| compound | symmetry | system | theory | remark | net spin moment [Bohr magnetons per atom] | measured |
|---|---|---|---|---|---|---|
| FeZnO2 | P4mm | - | rVV10 | - | 0.78 | - |
| monoclinic ordered CeCl1.5Br1.5 | Pm | -3.6% strain applied along the [010] axis | PBE | - | 0.25 | - |
| Fe2Ni2O | Cmmm | - | PBEsol | - | 1.49 | - |
| cubic perovskite barium ruthenium trioxide | - | +2% strain applied along the [111] axis | PBE | doubtful | 0.34 | unstrained BaRuO3 (3C cubic perovskite, Pm-3m): saturation moment per atom 0.16 μB |
| tetragonal Fe3Co3Mg2C2 | P4mm | - | r2SCAN | - | 0.92 | - |
| VO2 | I4/m | at 15 GPa | PBE | - | 0.33 | - |
| cubic Ni2MgGe | Fm-3m | at the lattice parameters of Ni2MgSn | r2SCAN | - | 0.00 | - |
| monoclinic NaMnF4 | P21/c | magnetic ordering: ferromagnetic | PBE | - | 0.67 | - |